Calculated properties

- Ga2AlTe3 (C2/m, no. 12): r²SCAN+rVV10 energy of formation -0.4 eV per atom
- BiSc2O2 (I4/mmm): r²SCAN+rVV10 energy of formation -2.8 eV per atom
- Ca3AlSb3 (Pnma, no. 62): r²SCAN+rVV10 energy of formation -1.0 eV per atom
- KCu2NbS4 (Ama2): r2SCAN energy of formation -1.0 eV per atom
- Zn2InSb5 (Cm): r²SCAN+rVV10 energy of formation 0.1 eV per atom
- beta-Pd2As: r2SCAN energy of formation -0.4 eV per atom
- tetragonal yttrium oxide fluoride: r²SCAN+rVV10 energy of formation -4.2 eV per atom [lab value: YOF (R-3m): formation enthalpy = -1235 kJ/mol, or -4.266 eV/atom (powder, 298 K, oxide melt drop solution calorimetry)]
- Y3Au4Al7 (Immm, no. 71): r2SCAN energy of formation -0.7 eV per atom